| Formula | Symmetry | Case | Method | Remark | Work function [eV] | experiment |
|---|---|---|---|---|---|---|
| (100) Al₄ZnNi surface | I422 | slab thickness = 12.1 Å | PBEsol | - | 4.29 | - |
| (100) Pd₂MoNbSi₂ surface | Pmn2₁ | slab thickness = 3.7 Å | PBE | - | 4.66 | - |
| Ta2NbCN2 | Amm2 | (010) surface, 9.1 Å film | BLYP | - | 3.83 | - |
| (101) Fe₂SrAs₂ surface | I4/mmm | slab thickness = 7.5 Å | r2SCAN | doubtful | 3.49 | - |
| (110) CoBe surface | Pm3̄m | slab thickness = 10.9 Å | PBEsol | - | 5.07 | - |
| (110) Al₂CuAg surface | P4mm | slab thickness = 6.0 Å | r2SCAN | - | 4.38 | - |
| (001) ordered W₀.₅Mo₀.₅ surface | P2₁/m | slab thickness = 10.3 Å | r2SCAN | - | 4.24 | - |
| (100) Cu₃Ni₂ surface | C2/m | slab thickness = 7.2 Å | PBEsol | - | 4.89 | - |
| MoPAs | Cmc21 | (010) surface, 5.8 Å film | PBE | - | 4.78 | - |
| (010) ordered Zr₀.₅Ti₀.₅Si₂ surface | Pmmn | slab thickness = 7.2 Å | r2SCAN | - | 4.44 | - |
| (001) C49 TiSi₂ surface | Cmcm | slab thickness = 5.3 Å | PBEsol | - | 4.53 | TiSi2 (Fddd): work function 3.95 eV |
| Na2MgPb | P63/mmc | (10-10) surface, 17.8 Å film | LDA | - | 3.16 | - |
| (001) ordered Zr₀.₂Ti₀.₈N surface | I4/m | slab thickness = 4.3 Å | PBEsol | - | 2.55 | - |
| NiAg2Al5 | Pmm2 | (110) surface, 11.6 Å film | PBEsol | - | 4.32 | - |
| 1T-Nb2CS2 | P-3m1 | sheet, 1 layer | LDA | - | 5.82 | - |
| (100) Cu₃InO₂ surface | P2 | slab thickness = 9.1 Å | PBEsol | - | 3.94 | - |
| (110) WP surface | I4₁md | slab thickness = 6.8 Å | PBE | - | 4.22 | - |
| (110) TaTe₄ surface | P4/mcc | slab thickness = 13.8 Å | PBEsol | - | 4.03 | - |
| IrBa₂O₄ | - | film with its surfaces parallel to the (001) planes, film thickness ~13 Å, plane indexed on the ordered lattice | r2SCAN | - | 2.10 | - |
| TiAg | P4/nmm | (100) surface, 7.1 Å film | optB86b-vdW | - | 3.83 | - |
| Si2CGe | P3m1 | (11-20) surface, 8.7 Å film | LDA | - | 4.55 | - |
| C | R3̄m | 2D slab, 2L | rev-vdW-DF2 | doubtful | 4.44 | C (graphene monolayer, P63/mmc): work function 4.4 eV (monolayer, UPS) |
| alpha-ZrSi | Pnma | (100) surface, 13.9 Å film | optB88-vdW | - | 3.03 | - |
| Zr | - | film with its surfaces parallel to the (101̄1) planes, film thickness ~10 Å | r2SCAN | - | 3.81 | - |